DFT results

B1 P1 (P-6m2) was studied in GFN1-xTB (tight binding) (remark: doubtful: it relaxed to a cell whose proportions differ from the given one's by over 8%), where its volume per atom equals 11.0 A^3/atom. When B1 P1 (F-43m) is measured, the volume is 11.68 Å³/atom (diffraction).
Al1 Nb1 O4 (Cmmm) ((100)-plane biaxial strain: -1%) was studied in GGA-PBEsol, where its volume per atom equals 10.1 A^3/atom.
Co1 Ni1 O2 (R-3m) was studied in CHGNet 0.3.0 (machine-learned potential), where its volume per atom equals 10.2 A^3/atom.
Within r2SCAN+rVV10, F6 Mo1 Ni1 (R-3) is found to have a volume per atom of 12.1 A^3/atom.
Within GGA-PBEsol, Cu2 Mg1 Se1 Si1 Te3 (Cm) ((001)-plane biaxial strain: +0.75%) is found to have a volume per atom of 25.8 A^3/atom.
Within WC, InGaPSb (P3m1) is found to have a volume per atom of 26.9 A^3/atom.
AgCd2InSe4 (I-42m) was studied in PET-OMAD-S (machine-learned potential), where its volume per atom equals 27.7 A^3/atom.
Within r²SCAN, Ge (I4/mmm) is found to have a volume per atom of 18.7 A^3/atom. As measured, Ge (Fd-3m) has a volume of 22.64 Å³/atom (298 K, diffraction).